DFT results

B3PW91 gives AgInC4N4 (space group P-43m) (at 3 GPa) a theoretical band gap of 5.9 eV.
HSE06 predicts that GeSi<sub>13</sub> (space group R3m, No. 160) has a theoretical band gap of 1.1 eV.
r2SCAN+rVV10 predicts that the rhodium phosphide RhP (space group Pnma, No. 62) (on the lattice of CoP) has a theoretical band gap of 0.0 eV. Measurements on unstrained RhP (phase not stated) find a band gap of 0 eV (a metal, no gap).
LDA predicts that the magnesium nitride Mg<sub>3</sub>N<sub>2</sub> (space group P6<sub>3</sub>/mmc, No. 194) has a theoretical band gap of 1.5 eV. When Mg3N2 (Ia-3) is measured, the band gap is 2.8 eV.
HSE06 predicts that Ga<sub>3</sub>AlAs<sub>2</sub>Sb<sub>2</sub> (space group R3m, No. 160) (+1% uniaxial strain along [1-100]) has a theoretical band gap of 0.2 eV.
PBEsol predicts that the calcium cadmium oxide CaCdO<sub>2</sub> (space group P4/mmm, No. 123) has a theoretical band gap of 0.4 eV. Measurements on Cd0.5Ca0.5O (alloy, Fm-3m) find an optical gap of 2.83 eV.
PBEsol gives Au<sub>3</sub>NbSeTe<sub>3</sub> (space group R3m, No. 160) a theoretical band gap of 0.8 eV.
HSE06 gives In2S3 (space group I41md) a theoretical band gap of 2.9 eV. Measurements on In2S3 (β, I41/amd) find a band gap of 2.0 eV.
HSE06 gives CsRb2AuC4N4 (space group Cc) a theoretical band gap of 5.4 eV.
PBEsol gives Y4AsP2Te (space group Cmmm) a theoretical band gap of 0.0 eV.
AM05 predicts that the thallium rubidium bismuth sulfide TlRbBi<sub>2</sub>S<sub>4</sub> (space group C2, No. 5) has a theoretical band gap of 0.7 eV.
LDA predicts that the magnesium cadmium sulfide MgCd<sub>2</sub>S<sub>3</sub> (space group I-4m2, No. 119) (+0.5% uniaxial strain along [001]) has a theoretical band gap of 1.6 eV.
revTPSS predicts that intermetallic PtCuAl<sub>4</sub> (space group R-3m, No. 166) has a theoretical band gap of 0.0 eV.
r2SCAN gives alpha-cristobalite GeO<sub>2</sub> a theoretical band gap of 4.1 eV. Experimentally, GeO2 (rutile, P42/mnm) has a band gap of 4.6 eV.
DD-r2SCANH predicts that the sodium barium silver bromide NaBa<sub>2</sub>AgBr<sub>6</sub> (space group R3, No. 146) (at 0.5 GPa) has a theoretical band gap of 5.9 eV.
DD-r2SCANH gives the copper tantalum vanadium telluride Cu<sub>6</sub>TaVTe<sub>8</sub> (space group P-4m2, No. 115) a theoretical band gap of 1.4 eV.
HSE06 predicts that intermetallic Sc<sub>2</sub>NiPd (space group P4/mmm, No. 123) has a theoretical band gap of 0.0 eV.
r2SCAN gives intermetallic Ti<sub>6</sub>PdPt (space group Pm-3, No. 200) (+1.5% biaxial strain in the (110) plane) a theoretical band gap of 0.0 eV.
revTPSS gives ScAgSSe (space group Cm, No. 8) a theoretical band gap of 0.8 eV.
PBEsol gives Zr2CrAu (space group Fm-3m) (on the lattice of Zr2MoAu) a theoretical band gap of 0.0 eV.
evGW0@r2SCAN predicts that the gallium aluminum nitride GaAl<sub>2</sub>N<sub>3</sub> (space group Immm, No. 71) (-1.5% biaxial strain in the (010) plane) has a theoretical band gap of 4.6 eV. As measured, GaAl2N3 (alloy, P63mc) has a band gap of 4.87 eV (film, optical transmittance and reflectance).
GW (G0W0 from r2SCAN) predicts that Cl (space group P2<sub>1</sub>/c, No. 14) (at 3 GPa) has a theoretical band gap of 4.4 eV.
r2SCAN+rVV10 gives KAuC2 (space group P42/mmc) (+1.2% biaxial strain in the (001) plane) a theoretical band gap of 2.2 eV.
vdW-DF-cx predicts that intermetallic PdRhIn<sub>2</sub> (space group P4/mmm, No. 123) has a theoretical band gap of 0.0 eV.
DSH predicts that the barium indium oxide BaIn<sub>2</sub>O<sub>4</sub> (space group Fd-3m, No. 227) (at 1.5 GPa) has a theoretical band gap of 4.3 eV. As measured, BaIn2O4 (monoclinic, P21/c) at ambient pressure has a band gap of 2.8 eV (powder, diffuse reflectance).
r2SCAN+SOC gives TaNbVSi6 (space group P2) a theoretical band gap of 0.0 eV.
WC gives TiAl3-type TaPd<sub>3</sub> (+1.5% biaxial strain in the (001) plane) a theoretical band gap of 0.0 eV.
MVS gives CdZn<sub>4</sub>S<sub>3</sub>Te<sub>2</sub> (space group R3m, No. 160) (+1.5% biaxial strain in the (11-20) plane) a theoretical band gap of 1.3 eV.
LDA predicts that the magnesium zinc selenide MgZnSe<sub>2</sub> (space group P-4m2, No. 115) (+1.5% biaxial strain in the (001) plane) has a theoretical band gap of 1.7 eV.
sX-LDA predicts that As<sub>4</sub>Se<sub>3</sub> (space group R-3m, No. 166) has a theoretical band gap of 0.0 eV.
HSE06 predicts that AlScIn2N4 (space group R-3m) has a theoretical band gap of 2.9 eV.
HSE06 gives intermetallic Ta<sub>5</sub>Pt (space group C2/m, No. 12) (+1.5% biaxial strain in the (100) plane) a theoretical band gap of 0.0 eV.